| Compound | Symmetry | System | Method | Remark | Result | lab value |
|---|---|---|---|---|---|---|
| Nb2LaGe2 | I4/mmm | (0 0 1) slab | r2SCAN | on (001), next to Ge, La and Nb | energy of N2's fragments side by side in r2SCAN -1.84 eV | - |
| FeCo4Ni8 | C2/m | - | a learned potential, on slabs that it relaxed and DFT didn't | - | mean surface energy of the equilibrium shape, from slabs that a learned potential relaxed and DFT didn't 2.60 J/m²; share of the equilibrium shape on its main form of face, from slabs that a learned potential relaxed and DFT didn't 28 %; flatness of the equilibrium shape, from slabs that a learned potential relaxed and DFT didn't 1; elongation of the equilibrium shape, from slabs that a learned potential relaxed and DFT didn't 1; sphericity of the equilibrium shape, from slabs that a learned potential relaxed and DFT didn't 0.95 | - |
| Ru2FeBa3O9 | P63/mmc | - | r2SCAN | - | density 6.71 g/cm³; energy above competing phases -13 meV/atom; cohesive energy 5.42 eV/atom; states at Fermi level 0.20 per eV per atom | - |
| Ga3Cu2Tb | P6/mmm | - | r2SCAN | 4f moments left out | net moment 0.00 μB/atom | - |
| AuErGe | P63mc | - | r2SCAN | 4f moments left out | net moment 0.00 μB/atom | - |
| HfNa2S3 | C2/m | - | HSE06 | - | computed least direct gap 3.13 eV; computed band gap with spin-orbit coupling 2.91 eV | - |
| CaSnO3 | R-3 | - | DD-RSH-CAM with spin-orbit coupling | - | computed band gap 6.32 eV | band gap 4.4 eV (powder, optical absorption) |
| GaSiO3 | P-31m | (10-10) slab | r2SCAN | - | surface energy 1.36 J/m2 | - |
| Zn2SiO4 | Pbca | interstitial O | the study of a defect in DD-RSH-CAM (with r2SCAN's lattice and size correction) | - | defect's donor level by DD-RSH-CAM, below the conduction-band bottom 3.98 eV; defect's acceptor level by DD-RSH-CAM, above the valence-band top 4.54 eV; defect's deepest level by DD-RSH-CAM, from the nearer band edge 2.76 eV | - |
| CdK2Te2 | Ibam | neutral vacancy on the Te sublattice (V_Te), Te-rich | r2SCAN+rVV10 | - | defect formation energy 2.61 eV | - |
| MnN | R3m | - | HSE06 | - | density 4.91 g/cm³; energy above competing phases 264 meV/atom | - |
| GaAlSb2 | R3m | - | HSE06 with spin-orbit coupling | - | computed band gap 0.82 eV | - |
| AuLa2 | Pnma | - | r2SCAN | +1.76 eV on another face | adsorption energy of H less that of CO by r2SCAN 1.96 eV | - |
| LiBC | P63/mmc | - | the study of doping limits (r2SCAN+rVV10, against HSE06's band edges) | - | n-type doping limit below the conduction-band bottom -1.05 eV; p-type doping limit above the valence-band top -0.66 eV; higher doping limit -0.66 eV | - |
| Al16Ru7Sc6 | Fm-3m | - | r2SCAN+rVV10 | - | bulk modulus 142 GPa | - |
| HfNbC | Pmn21 | dilute Co solute | PBEsol | - | heat of solution of Co 1.81 eV; heat of solution of Co at saturation 2.37 eV; change of volume by one atom of Co 7.1 Å³ | - |